Simulation summary

AuInSe<sub>2</sub> (R3m), (11-20) face, 8.6 Å thick by PBEsol => ionisation energy 5.5 eV
Bi<sub>2</sub>Sb<sub>2</sub>S<sub>3</sub>Te<sub>3</sub> (Cm), 2D sheet, 1L nanosheet by PBE+D3(BJ) => ionisation energy 5.4 eV
Zn<sub>5</sub>Se<sub>4</sub>Te (R3m), (11-20) face, 8.0 Å thick by SCAN => ionisation energy 5.7 eV
vacancy-ordered double perovskite cesium hexachloroplumbate(IV) (Fm-3m), (110) face, 11.5 Å thick by PBE => ionisation energy 7.2 eV
YScCl<sub>6</sub> (R3), 2D sheet, number of layers: 2 by PBE+D3(BJ) (remark: doubtful: the reference from which the result counts may be unsound) => ionisation energy 8.2 eV
monoclinic gallium(III) sulfide (Cc), (010) face, 13.1 Å thick by PBEsol => ionisation energy 6.0 eV
Sn2SSe3, sheet by PBE (remark: doubtful) => ionisation energy 6.0 eV
Ge<sub>2</sub>SSe (P2<sub>1</sub>/m), 2D sheet, number of layers: 4 by HSE06@PBE => ionisation energy 5.0 eV [experimental value: Ge2SSe (alloy, Pnma): ionisation energy = 5.6 eV (XPS)]
titanium dioxide(B) (C2/m), (001) face, 12.4 Å thick by PBEsol+U => ionisation energy 6.8 eV [experimental value: TiO2 (P42/mnm): ionisation energy = 7.36 eV (single crystal, (001) face, photoelectron spectroscopy)]
Al<sub>4</sub>P<sub>2</sub>AsSb (Cm), (010) face, 6.1 Å thick by PBE+D3(BJ) => ionisation energy 5.1 eV
α-lithium gallate, (11-20) face, 4.4 Å thick by HSE06@PBE => ionisation energy 6.8 eV
WMoS4 (Pmmn), sheet, 3 layers by PBE+D3(BJ) => ionisation energy 5.2 eV
wurtzite indium antimonide (P6<sub>3</sub>mc), (11-20) face, 4.7 Å thick by PBE => ionisation energy 5.0 eV [experimental value: InSb (F-43m): ionisation energy = 4.77 eV]
Hg<sub>2</sub>GeO<sub>4</sub> (Fddd), 2D sheet, number of layers: 2 by PBE+D3(BJ) => ionisation energy 6.7 eV
GaAlNP (P3m1), (11-20) face, 3.5 Å thick by HSE06 => ionisation energy 6.2 eV
Ga<sub>2</sub>NP (R3m), (11-20) face, 5.3 Å thick by PBEsol => ionisation energy 5.2 eV
GaAl<sub>4</sub>As<sub>5</sub> (Imm2), (100) face, 4.1 Å thick by RPBE => ionisation energy 5.4 eV
Sn<sub>2</sub>ZrPtS<sub>4</sub>Se<sub>4</sub>, 2D sheet by PBEsol => ionisation energy 5.9 eV
double perovskite CoO6ReSr2, (100) slab, d_slab = 8.4 Å by PBE (remark: not the ground state; doubtful) => ionisation energy 4.2 eV
MgZnO<sub>2</sub> (R3m), (11-20) face, 6.5 Å thick by r2SCAN => ionisation energy 5.7 eV
GaAlSb<sub>2</sub> (R3m), (11-20) face, 10.9 Å thick by PBEsol => ionisation energy 4.7 eV
MoSSe, 2D sheet by HSE06 => ionisation energy 6.0 eV
Sn<sub>2</sub>S<sub>3</sub>Se (Pmc2<sub>1</sub>), 2D sheet, 1L nanosheet by PBE+D3(BJ) (remark: doubtful) => ionisation energy 6.2 eV
zinc-blende AlP (F-43m), (110) surface, 3.9 Å film by PBE => ionisation energy 6.1 eV
Al4P3Sb (R3m), (11-20) surface, 8.0 Å film by PBEsol => ionisation energy 5.2 eV
Mg<sub>2</sub>CdZnO<sub>4</sub> (P3m1), (11-20) face, 4.9 Å thick by PBE => ionisation energy 5.6 eV
W<sub>3</sub>Te<sub>2</sub>Se<sub>4</sub>, 2D sheet by HSE06+D3(BJ)-ATM => ionisation energy 5.2 eV
alpha-lithium metaborate, (010) face, 6.6 Å thick by LAK => ionisation energy 6.8 eV
Mg<sub>3</sub>CdO<sub>4</sub> (C2/m), (010) face, 4.6 Å thick by PBE => ionisation energy 4.2 eV
HgZnSeTe (P3m1), (11-20) surface, 12.9 Å film by HSE03 => ionisation energy 5.7 eV
LiLaBi<sub>2</sub> (P4/nmm), (100) face, 4.5 Å thick by PBEsol => ionisation energy 3.9 eV
lithium iodide (P6<sub>3</sub>mc), (10-10) face, 7.9 Å thick by PBE => ionisation energy 6.6 eV [experimental value: LiI (Fm-3m): ionisation energy = 7.3 eV (photoemission threshold)]